DFT results

compound, symmetry, system, theory, remark, calculated band gap [eV], experiment
Mg2Cd2ZnS5, P1, P1 order with 60% unlike pairs, sX-LDA, -, 2.65, -
HgPdCs₂Br₆, #139, -, DD-PBE0, -, 2.50, -
C₁₃H₆Cl₂N₃O₂, #14, ε_biax = -4.5% in the (001) plane, N12-SX, -, 1.23, -
C14H24Ge2, C2/m, -, sX-LDA, -, 5.19, -
GaCd₂NaO₄, #121, -, optB88-vdW, -, 0.98, -
Al₄Ni₂PtCo, #107, -, GGA-PBEsol, -, 0.00, -
Zn₂Cd₃Se₂Te₃, #160, sheared by +2.25% between the [1-100] and [0001] axes, HSE, -, 1.21, -
SnSe, P63/mmc, on the lattice of SnS, rSCAN, -, 0.00, "unstrained SnSe (Pnma): band gap 0.91 eV (300 K, optical absorption edge)"
AlNb₂N, #194, ε_biax = -1.2% in the (10-10) plane, HSE, -, 0.00, -
Al₃Ta₄, #139, -, GGA-PBEsol, -, 0.00, -
PdMn₃Nb₂, #194, -, HISS, doubtful: it relaxed to a cell whose proportions differ from the given one's by over 8%, 0.00, -
GeBi₂S₂Te₂, #44, at 4 GPa, HSEsol, -, 0.00, -
VNaCs₂I₆, #164, sheared by +4.5% between the [1-100] and [0001] axes, MS0, -, 0.00, -
Ir₂FeMo, #47, same cell size and shape as CrFeIr₂, PBEsol+DMFT, -, 0.00, -
tetragonal PtS, -, ε_biax = +1.5% in the (001) plane, GW (G₀W₀@PBE), -, 1.18, unstrained PtS (P42/mmc): optical gap 0.8 eV (298 K)
Co₂Au₂TeO₆, #12, -, r2SCAN+rVV10, -, 0.37, -
SnGe₄SiN₈, #82, -, RS-DDH, -, 3.28, -
YbPt, Pm-3m, "+2.4% biaxial strain in the (111) plane, other dimensions held", WC, -, 0.00, -
SrVAsO6, P312, -, r2SCAN+rVV10, -, 2.01, -
N, #167, sheared by +3.6% between the [1-100] and [11-20] axes, DD-RSH-CAM, -, 14.92, "N2 (Pa-3): optical gap 8.5 eV (film, 6 K, VUV absorption)"
TiSeS₄, #10, ε_biax = -1.2% in the (100) plane, TASK, -, 0.92, -
C₅N₄, #161, -, HSE12, -, 8.13, -
Bi₂Te₃, #166, -, HSE, -, 0.00, "band gap 0.15 eV (rhombohedral tetradymite, spectroscopy)"
GeSeTe, -, two-dimensional (2D) nanosheet, HSE, -, 0.00, -
Mg₂GeSiO₆, #9, uniaxial [001] strain of -1.2%, PBE0@PBE, -, 6.16, -
Pt3Rh2CuAl6, Cmmm, -, vdW-DF-C09, -, 0.00, -
Nb₂Cu₂O₇, #12, -, HSE, -, 3.32, -
AuAsTe, #15, -, HSE, -, 1.02, -
WBi₂O₆, #41, "(100)-plane biaxial strain: +2%, cell clamped out of plane", GLLB-SC, -, 4.04, -
Sn₃Pd₂Ni₆Sb, #25, uniaxial [001] strain of +1%, GGA-PBEsol, -, 0.00, -
epsilon-Bi₂O₃, -, ε_biax = -1.2% in the (001) plane, HSE12, -, 3.54, unstrained Bi2O3 (P21/c): band gap 2.8 eV (approximate)
SnAl₂SrBa₂S₉, #164, -, r²SCAN, -, 0.00, -